DFT results

Crystal & Symmetry & System & measured & Method & Remark & Result \\
\hline
La4Sb3 & I-43d & (211) surface & - & DFT-PBEsol & - & γ$_{surf}$ 0.95 J/m2 \\
AlNbO$_3$ & No. 148 & - & - & r2SCAN+rVV10 & the magnetic order is undecided & magnetization M 0.00 μ_B/atom \\
H$_{10}$B$_2$N$_2$ & No. 7 & - & - & G₀W₀@r2SCAN & - & computed G₀W₀ quasiparticle band gap 9.67 eV \\
FeCo$_5$Al$_4$ & No. 123 & - & - & DFT-r2SCAN & - & E$_{form}$ -0.46 eV atom⁻¹ \\
Mg$_4$Ag$_3$Al(110) surface & No. 229 & - & - & DFT-r2SCAN & - & γ$_{surf}$ 0.85 J/m2 \\
CaNb$_3$O$_6$ & No. 71 & - & - & r2SCAN+rVV10 & - & volumetric mass density 5.70 g cm⁻³; ΔE vs. competing phases 9 meV per atom; cohesive energy (E$_{coh}$) 6.89 eV atom⁻¹ \\
Sr$_2$AuP & No. 11 & - & - & r2SCAN+rVV10 & - & K$_0$ 48 GPa \\
LaAuO & No. 129 & - & - & DFT-HSE06 & - & computed E$_g$ (direct) 0.89 eV \\
A15 V$_3$Co(111) surface & - & slab: large & - & RPBE & - & DFT (RPBE) adsorption energy for S* -3.319 eV \\
Y5Si3 & P63/mcm & - & - & r2SCAN+rVV10 & - & elongation of the equilibrium morphology 1; flatness of the equilibrium crystal habit 1.22; surface area fraction of the dominant form on the equilibrium crystal shape 24 %; average surface energy of the equilibrium crystal shape 1.469 J/m2; formation energy E$_f$ of 5 nm NPs -0.524 eV atom⁻¹; sphericity Ψ of the equilibrium particle shape 0.97 \\
SmTiCo$_{11}$ & No. 44 & - & - & DFT-r2SCAN & - & shear modulus μ 70 GPa; modulus of elasticity in tension 185 GPa \\
Tm$_3$Mg$_2$Al(01$\bar{1}$1) surface & No. 164 & - & - & DFT-r2SCAN & - & E$_{vac}$ − E$_F$ 3.36 eV \\
HfOS & No. 198 & - & - & DFT-HSE06 & - & E$_{form}$ -2.70 eV atom⁻¹ \\
δ-SrSiO$_3$ & - & - & SrSiO3 (C2/c): volume 14.87 Å³/atom (293 K, diffraction) & HSEsol & - & atomic volume 13.9 Å^3/atom \\
YInTe$_2$ & No. 166 & - & - & DFT-r2SCAN & - & E$_{form}$ -1.16 eV atom⁻¹ \\
Zn$_2$SnSiN$_4$(230) surface & No. 7 & - & - & DFT-r2SCAN & may be polar & γ$_{surf}$ 1.89 J/m2 \\
BiCuW2O8 & P-1 & - & - & an optimally tuned hybrid (PBE-based) & - & tuned fraction of short-range exact exchange 34.6 %; spread of the Wannier function used for tuning 0.65 Å² \\
Hg3ZnSe4 & I-42m & - & - & DFT-r2SCAN & - & K$_0$ 53 GPa \\
RbCuPtSe$_5$ & No. 11 & - & - & r2SCAN+rVV10 & - & magnetization M 0.00 μ_B/atom \\
K2NiF4-type Rb$_2$ZnF$_4$ & No. 139 & - & - & r2SCAN+rVV10 & - & magnetization M 0.00 μ_B/atom \\
Ti$_7$VN$_8$ & No. 225 & - & - & DFT-r2SCAN & - & atomic volume 9.4 Å^3/atom \\
TaTeS & No. 11 & - & - & r2SCAN+rVV10 & - & elongation of the equilibrium morphology 1.11; flatness of the equilibrium crystal habit 2.5; surface area fraction of the dominant form on the equilibrium crystal shape 48 %; average surface energy of the equilibrium crystal shape 0.389 J/m2; formation energy E$_f$ of 5 nm NPs -0.709 eV atom⁻¹; sphericity Ψ of the equilibrium particle shape 0.79 \\
CaAgGa & No. 187 & - & - & DFT-r2SCAN & - & volumetric mass density 5.42 g cm⁻³; ΔE vs. competing phases 46 meV per atom; cohesive energy (E$_{coh}$) 3.02 eV atom⁻¹; electronic density of states at the Fermi level N(E$_F$) 0.46 per eV per atom \\
Mg4Te3Se & P-4m2 & - & - & HSE06+D3 & - & atomic volume 30.1 Å^3/atom \\